First-principles data

- Cd8Se3Te5 [Cm], Hg substituting for Cd (site 5 of 5), 1 in 16: PBEsol calculated widest gap near the Fermi level 0.376 eV, calculated gap between filled and empty levels 0.376 eV
- Mo6 Nb1 Ti1 [Amm2]: r2SCAN+SOC density of states within about 0.4 eV of the Fermi level 0.615 states/eV per atom
- Al4 Ir1 Ni2 Ru1 [R$\bar{3}$m], (11$\bar{2}$0) face, 4.1 Å thick layer: HSE06 density of states within about 0.2 eV of the Fermi level 0.502 states/eV per atom
- NiCO5 [P1], sheet, 1 layer: HSE06 (remark: doubtful: the run may have ended in a false, metastable or unconverged electronic or spin state) mean electron mass 3.10 electron masses
- Nb3 Te4 [P6$_3$/m]: r2SCAN lattice constant a 10.80 Å, lattice constant c 3.666 Å [measured: a = 10.671, c = 3.647 Å (diffraction)]
- As3 Ga8 P5 [R3m], neutral vacancy on the P sublattice (site 5 of 5), 48 atoms/cell: r2SCAN mean outward shift of the defect site's first shell of neighbours -0.148 Å, largest shift of a host atom 0.464 Å
- Y3Rh2In [P4/mmm], (110) surface, 9.5 Å film: r2SCAN+rVV10 (remark: doubtful: it includes the strain energy of another functional's geometry) surface energy 1.33 J/m²
- Mn2 Pd4 Sb1 Sn1 [R$\bar{3}$m], Pb replacing Sb, sublattice concentration 1/4: PBEsol substitution energy 0.59 eV
- Hf2S3Te [C2/m], sheet, 2 layers: HSE06+D3 mean distance to the nearest neighbour 2.583 Å, height between the outermost atoms 9.759 Å, mean spacing of the layers 6.145 Å
- Mo1 O11 Ta2 W1 [R3m], Zr replacing Ta (site 2 of 2), sublattice concentration 1/4: mBEEF calculated widest gap near the Fermi level 2.910 eV, calculated gap between filled and empty levels 0.000 eV
- As2 O1 S2 [P1]: rVV10 bulk modulus 20 GPa
- Cd3 Hg2 Se1 Te4 [R3m], (11$\bar{2}$0) face, 9.1 Å thick layer: N12-SX calculated smallest direct gap 1.714 eV
- CeTiGe [P4/nmm], (100) surface, 10.0 Å film: LDA (remark: doubtful) work function 3.51 eV
- B1 Bi2 Pd6 [Fm$\bar{3}$m], (111) face, 19.3 Å thick layer: PBEsol density of states within about 0.2 eV of the Fermi level 0.560 states/eV per atom
- As1 Be1 Li1 [P6$_3$mc], (11$\bar{2}$0) face, 7.7 Å thick layer: r2SCAN+D4 (remark: doubtful: it includes the strain energy of another functional's geometry) surface energy 0.92 J/m²
- Ag2 Mo3 O16 Te3 [C2], neutral vacancy on the O sublattice (site 6 of 8), 24 atoms/cell: PBEsol net spin moment of the cell 2 μB
- Cr4 Cu1 In1 S8 [F$\bar{4}$3m]: r2SCAN density of states within about 0.4 eV of the Fermi level 0.155 states/eV per atom, spin polarisation near the Fermi level 75.16 %, largest spin moment on one atom 3.019 μB [measured: ordered moment = 2.54 μB (A-site ordered spinel (breathing pyrochlore), for Cr, 2 K, powder neutron diffraction)]
- 2H-CdI$_2$ [P$\bar{3}$m1]: LDA calculated band gap 2.12 eV [measured: band gap = 3.48 eV (an indirect gap, at 77 K, by optical absorption, on a single crystal)]
- Be2 Hg1 S4 Zn1 [Cm], neutral Zn antisite on the Be site (site 1 of 2), 32 atoms/cell: HSE06 mean outward shift of the defect site's first shell of neighbours 0.178 Å, largest shift of a host atom 0.181 Å
- Ga3 Ir4 La2 Sc1 [C222], Ba replacing La, sublattice concentration 1/6: r2SCAN density of states within about 0.4 eV of the Fermi level 0.506 states/eV per atom
- CdSiP2 [I-42d], B substituting for Si, 10% B: HSE06 calculated widest gap near the Fermi level 1.847 eV, calculated gap between filled and empty levels 0.000 eV [measured: undoped CdSiP2 (I-42d): band gap = 2.2 eV]
- SrLaAgSTe2 [Cmcm], (010) surface, 7.2 Å film: WC calculated band gap 1.38 eV
- BaMg2PtAu [Fmm2]: SCAN+rVV10 volume 23.1 Å³ per atom
- As1 Cu1 Ga1 Pd4 [P4/mmm], neutral Pd antisite on the Ga site, 28 atoms/cell: r2SCAN density of states within about 0.4 eV of the Fermi level 0.341 states/eV per atom
- Ba1 O8 Ti1 V2 [P$\bar{3}$m1], Br replacing O (1-fold site), sublattice concentration 1/24: HSE06 calculated widest gap near the Fermi level 2.148 eV, calculated gap between filled and empty levels 1.464 eV, net spin moment of the cell 1 μB, largest spin moment on one atom 0.859 μB
- Cr1 Mn1 Rh6 [P4/mmm], Cu replacing Mn, sublattice concentration 1/4: PBEsol lattice constant a 5.290 Å, lattice constant c 3.734 Å, mean distance from the doped site to its 12 nearest neighbours 2.665 Å, change in volume per atom -0.188 %
- Bi1 Ca1 Hf1 O6 Sr1 [Cm]: PBEsol (remark: doubtful: the cell and its end members may not have kept one structure) energy of mixing from Ca2HfBiO6 and Sr2HfBiO6 in the C2/m structure 3.474 meV/atom
- GeSiO4 [Pc], (010) surface, 21.2 Å film: MACE-MPA-0 (machine-learned potential) surface energy 1.36 J/m²
- Ga2AlAsSe3 [Cm], (010) surface, 7.7 Å film: PBEsol (remark: doubtful: the cells may differ in a second way, such as a distortion that only some of them made, so their differences needn't come from the stated change) electron affinity 4.17 eV
- Ca1 Cl1 S1 Tl1 [R3m], freestanding sheet, 1-layer: rev-vdW-DF2 (remark: doubtful) electron affinity 4.32 eV
- Ba4Ag3Ga [Pmm2]: r2SCAN lattice constant a 4.758 Å, lattice constant b 4.951 Å, lattice constant c 12.29 Å
- Hf1 Nb2 S8 Sn1 [P2/m], neutral vacancy on the Nb sublattice (site 1 of 2), 24 atoms/cell: r2SCAN+D3(BJ)-ATM (remark: doubtful: the cell, or its vacuum, may be too small for this result) density of states within about 0.4 eV of the Fermi level 0.431 states/eV per atom